{"formula": "hafnium tin platinum sulfide (HfSnPtS6)", "case": "isolated sheet", "xc": "DFT (r2SCAN)", "ionisation energy [eV]": 6.89}
{"formula": "strontium calcium telluride (SrCaTe4)", "sg": "P4/nbm", "case": "Lu_{Sr} center, with 25% lutetium", "xc": "DFT (r2SCAN)", "calculated max. energy gap near E_F [eV]": 0.306, "calculated occupied-unoccupied gap [eV]": 0.000}
{"formula": "wurtzite-derived Zn3MoN4", "case": "S_{N} center (site 2 of 3), on 1 of 16 sublattice sites", "xc": "DFT (PBEsol)", "net μ_spin per cell [Bohr magnetons]": 1, "maximum local spin moment [Bohr magnetons]": 0.359}
{"formula": "intermetallic Sc2Co3Pt", "sg": "R-3m", "case": "Zn_{Co} center, with 16.7% zinc", "xc": "HSE12s", "mean density of states in a window of roughly ±0.4 eV centred on E_F [states/eV per atom]": 0.366, "electron spin polarization in an energy window around E_F [%]": -2.66, "net μ_spin per cell [Bohr magnetons]": 7.398, "maximum local spin moment [Bohr magnetons]": 2.197}
{"formula": "barium rhodium antimonide (BaRh2Sb)", "sg": "R-3m", "case": "(10-10)-oriented surface, 3.9 Å thick layer", "xc": "DFT (PBEsol)", "remark": "doubtful: the average over energy may be far from the value at the Fermi level itself, and can even change the other way", "mean density of states in a window of roughly ±0.2 eV centred on E_F [states/eV per atom]": 0.509}
{"formula": "SnGe3", "sg": "Imm2", "case": "(010) surface, 13.7 Å film, hydrogen-capped", "xc": "r2SCAN+SOC", "work function Φ [eV]": 4.29}
{"formula": "La2FePdO6", "sg": "R-3", "case": "(11-20) surface, 11.3 Å film", "xc": "hybrid DFT (HSE06)", "remark": "not the ground state; doubtful", "calculated band gap [eV]": 0.31}
{"formula": "hafnium titanium molybdenum carbide (HfTi3Mo4C8)", "sg": "P-1", "case": "Si_{C} center (site 2 of 3), on 1 of 24 sublattice sites", "xc": "DFT (r2SCAN)", "cell length a [Å]": 5.403, "unit cell dimension b [Å]": 5.419, "c-axis length [Å]": 6.245, "⟨d_NN⟩ (dopant site, 6-fold coordination) [Å]": 2.424, "volume change per atom [%]": 3.003}
{"formula": "Zr8C4O", "sg": "P-4m2", "case": "neutral O interstitial, 26-atom cell", "xc": "DFT (r2SCAN)", "mean density of states in a window of roughly ±0.4 eV centred on E_F [states/eV per atom]": 0.472}
{"formula": "Sn5Ge3Te4", "sg": "Cm", "xc": "HSE12s+SOC", "calculated band gap [eV]": 0.00}
{"formula": "SrVCoP2", "sg": "I-4m2", "case": "Cu substituting for Co, 1 in 5", "xc": "DFT (PBEsol)", "substitution energy [eV]": 0.43}
{"formula": "intermetallic Mg3Y3Ir2Au", "sg": "P-62m", "xc": "DFT (PBEsol)", "mean density of states in a window of roughly ±0.2 eV centred on E_F [states/eV per atom]": 0.646, "Hill shear modulus [GPa]": 32.35, "modulus of elasticity (Hill average) [GPa]": 86.97, "c11 [GPa]": 131.7, "c12 [GPa]": 68.59, "c13 [GPa]": 78.58}
{"formula": "rubidium lithium palladium fluoride (RbLiPdF6)", "sg": "P312", "xc": "DFT (PBEsol)", "calculated minimum direct energy gap [eV]": 2.351}
{"formula": "HfPt4S2Se8", "sg": "Cm", "case": "isolated sheet, 1L", "xc": "HSEsol", "calculated band gap [eV]": 1.36}
{"formula": "K2BaCd2Te4", "sg": "C2/m", "xc": "DFT (PBEsol)", "shortest nearest-neighbor distance [Å]": 2.761}
{"formula": "CdBr2", "sg": "P63mc", "case": "sheet, 4 layers", "xc": "HSE06+D3", "cleaving energy [J m-2]": 0.15}
{"formula": "La3In2Ga2", "sg": "C2/m", "xc": "PET-OMat-S (machine-learned potential)", "lowest optical phonon frequency at Γ (imaginary shown as negative) [cm-1]": 54.69}
{"formula": "intermetallic Zr2CoZn", "sg": "P4/mmm", "case": "neutral Zn_{Co} center, relative to the pure elements, supercell of 32 atoms", "xc": "DFT (r2SCAN)", "formation energy [eV]": 0.06}
{"formula": "intermetallic Ag2CuAl2", "sg": "R3m", "xc": "DFT (r2SCAN)", "mean density of states in a window of roughly ±0.2 eV centred on E_F [states/eV per atom]": 0.221}
{"formula": "manganese tin antimonide (Mn4SnSb3)", "sg": "P-6m2", "case": "neutral Sb_{Mn} center (next to 2 Mn, 3 Sb and 3 Sn), 32 atoms/cell", "xc": "DFT (r2SCAN)", "mean density of states in a window of roughly ±0.4 eV centred on E_F [states/eV per atom]": 0.416, "electron spin polarization in an energy window around E_F [%]": 9.67, "net μ_spin per cell [Bohr magnetons]": 53.98, "maximum local spin moment [Bohr magnetons]": 4.060}
{"formula": "wurtzite indium phosphide", "xc": "CAM-B3LYP", "calculated max. energy gap near E_F [eV]": 3.737, "calculated occupied-unoccupied gap [eV]": 3.737, "experiment": "InP (P63mc): band gap 1.42 eV (nanostructure, 300 K, photoluminescence)"}
{"formula": "magnesium manganese selenide (Mg2MnSe3)", "sg": "Imm2", "case": "(100)-oriented surface, 4.2 Å thick layer", "xc": "hybrid DFT (HSE06)", "remark": "not the ground state", "surface energy σ [J m-2]": 0.40}
{"formula": "HgPH3", "sg": "P2_1/m", "case": "isolated sheet, 2-layer-thick film", "xc": "HISS+SOC", "calculated minimum direct energy gap [eV]": 3.097}
{"formula": "rubidium hafnium telluride (Rb4HfTe4)", "sg": "I-42m", "case": "(110)-oriented surface, 10.5 Å thick layer", "xc": "DFT (PBEsol)", "electron affinity [eV]": 1.94}
{"formula": "TiNb2", "sg": "I4/mmm", "xc": "HSEsol", "mean density of states in a window of roughly ±0.2 eV centred on E_F [states/eV per atom]": 1.467, "average band velocity magnitude at E_F [10⁵ m/s]": 3.815}
{"formula": "fluorite-type PtSn2", "case": "vanadium atom occupying a Pt lattice site, on 1 of 8 sublattice sites", "xc": "revTPSS", "mean density of states in a window of roughly ±0.4 eV centred on E_F [states/eV per atom]": 0.383, "electron spin polarization in an energy window around E_F [%]": 8.13, "net μ_spin per cell [Bohr magnetons]": 2.251, "maximum local spin moment [Bohr magnetons]": 1.754}
{"formula": "In2Ga2S3Se3", "sg": "R3", "case": "neutral S_{Se} center, 40 atoms/cell", "xc": "DFT (PBEsol)", "calculated occupied-unoccupied gap [eV]": 0.000}
{"formula": "zirconium rhodium silicide (Zr2Rh3Si)", "sg": "R-3m", "case": "neutral Si_{Rh} center, relative to the pure elements, supercell of 24 atoms", "xc": "PET-MAD-S 1.6 (machine-learned potential)", "formation energy [eV]": 0.37}
{"formula": "intermetallic Ni7Cu5", "sg": "Pmm2", "xc": "hybrid DFT (HSE06)", "net magnetization [μ_B/atom]": 0.41}
{"formula": "Mo4S2TeSe5", "sg": "Pm", "xc": "PET-OMat-S (machine-learned potential)", "remark": "doubtful: it includes the strain energy of another functional's geometry", "E_form [eV per atom]": -0.66}
{"formula": "Sc8C3N", "sg": "R-3m", "case": "neutral V_{N} center, 48 atoms/cell", "xc": "HSE12s", "mean density of states in a window of roughly ±0.4 eV centred on E_F [states/eV per atom]": 0.404}
{"formula": "copper bismuth oxide (CuBiO2)", "sg": "C2/m", "case": "(010)-oriented surface, 3.6 Å thick layer", "xc": "DFT (PBEsol)", "surface energy σ [J m-2]": 0.26}